PBE gives Pb2CGe (space group P63mc) a calculated band gap Eg of 0.00 eV. rev-vdW-DF2 gives a sheet of Ge2SbScSe5 (space group P3m1) (1 layer) an average distance from each atom to its closest neighbor of 2.760 angstrom, an out-of-plane distance between the outermost atoms of 13.13 angstrom and an a of 3.966 angstrom. PBE predicts that HfW3O8 (space group P1) has a ΔEf of -2.02 eV atom⁻¹. GLLB-SC gives 2H β-GaSe a calculated band gap Eg of 1.54 eV. As measured, GaSe (P63/mmc) has a band gap of 2.0 eV. LDA gives the (11-20) surface of CuAl (space group R-3m) (6.9 Å film) a near-Fermi-level density of states (DOS, window half-width ≈ 0.2 eV) of 0.379 states/eV per atom. PBEsol gives the (010) surface of Pt2LaGeSi (space group Pmm2) (6.5 Å film) a near-Fermi-level density of states (DOS, window half-width ≈ 0.2 eV) of 0.671 states/eV per atom. PBE gives a (110) slab of AlLiF4 (about 9 Å thick) an ionization potential of 9.64 eV. PBE+D2 predicts that the (001) surface of Mg3Zn2O5 (space group Immm) (15.1 Å film) has an E_vac − E_CBM of 4.47 eV. r²SCAN+D3(BJ) predicts that a sheet of 1T-TiTe2 (space group P-3m1) (3 layers) has an average distance from each atom to its closest neighbor of 2.764 angstrom, an out-of-plane distance between the outermost atoms of 16.75 angstrom and an average spacing between adjacent layers of 6.658 angstrom. LDA predicts that the (110) surface of zinc-blende HfC (space group F-43m) (5.4 Å film) has a calculated band gap Eg of 0.00 eV. PBEsol gives lonsdaleite Si a volume of 20.0 Å3/atom. In the lab, Si (Fd-3m) shows a volume of 20.02 Å³/atom (diffraction). PBEsol predicts that zinc-blende AlAs has a low-frequency dielectric constant of 11.5. Measurements on it find a static permittivity of 10.06 (zincblende). PBEsol gives the (11-20) surface of rhombohedral Al4C3 (8.3 Å film) an ionization potential of 4.82 eV. LDA gives CeTe (space group Pm-3m) a total magnetic moment per atom of 0.58 μB per atom. PBE+D3(BJ) gives a 2D sheet of WSSe (space group P-3m1) (2 layers) a calculated band gap Eg of 1.08 eV. Experimentally, WSSe (P3m1) has an optical gap of 1.89 eV (film, 1 layer, 4 K, reflectance contrast and photoluminescence). PBE predicts that Zn substituting for Ga in Pt6GaBi (space group P4/mmm) (1 in 4) has an a of 4.065 angstrom, a lattice parameter c of 8.056 angstrom, an average bond length at the dopant site (12 nearest neighbors) of 2.797 angstrom and a relative variation of the volume per atom of -0.253 %. SevenNet-l3i5+D3(BJ) (machine-learned potential) gives CdCs2SeSO6 (space group R3m) a volume of 18.5 Å3/atom. r2SCAN predicts that the (110) surface of zinc-blende ZnS (space group F-43m) (9.5 Å film) has a surface formation energy of 0.55 J/m². LDA gives TiBr4 (space group C2/c) a harmonic mean of the directional hole effective masses of 0.754 mₑ. PBE gives O substituting for N (site 3 of 6) in ScAlN2 (space group P3m1) (1 in 18) a total spin magnetic moment of the cell of 1 μ_B and a maximum local spin moment of 0.147 μ_B. r²SCAN+D4 predicts that the (010) surface of ordered Mg0.4Zn0.6Te (space group R3m) (6.6 Å film) has a calculated band gap Eg of 2.43 eV. MACE-MPA-0 (machine-learned potential) predicts that the (110) surface of CsCl-type RhMg (space group Pm-3m) (6.6 Å film) has a surface formation energy of 1.48 J/m². r2SCAN predicts that In_{Sn} in CoSnO2 (space group R-3m) (1 in 7) (remark: doubtful: it includes the strain energy of another functional's geometry) has an energy of substitution of -0.61 eV. PBE predicts that SnGeSiN4 (space group P21/m) has a calculated maximum gap around the Fermi energy of 1.566 eV and a calculated HOMO-LUMO energy gap ΔEHL of 1.566 eV. vdW-DF-C09 gives the (100) surface of Ni2Pt (space group Immm) (5.3 Å film) a work function Φ of 4.59 eV. r2SCAN gives the (110) surface of L10 AuCu (space group P4/mmm) (4.0 Å film) (remark: doubtful: it includes the strain energy of another functional's geometry) a surface formation energy of 1.25 J/m². PBEsol gives C_{N} in ordered Hf0.5Ti0.5N (space group P-3m1) (25% C) a near-Fermi-level density of states (DOS, window half-width ≈ 0.4 eV) of 0.319 states/eV per atom. PET-OMat-S (machine-learned potential) predicts that a 2D sheet of Sn2Hf2TeS3Se4 has a mixing enthalpy ΔH_mix with respect to HfSnS2Se2 and HfSnTe2Se2 in the same 2D structure of -5.360 meV per atom. SevenNet-l3i5 (machine-learned potential) gives Al3CuIr (space group P3m1) a K0 of 143 GPa. PET-OMat-S (machine-learned potential) predicts that Al7P3Sb3As (space group P1) has a ΔEf of -0.37 eV atom⁻¹. PBEsol gives the (001) surface of Li4NH (space group I41/a) (12.3 Å film) a surface formation energy of 0.88 J/m². rVV10 predicts that a 2D sheet of CrCoS2Br2 (space group Pmm2) (2 layers) has a calculated band gap Eg of 0.00 eV.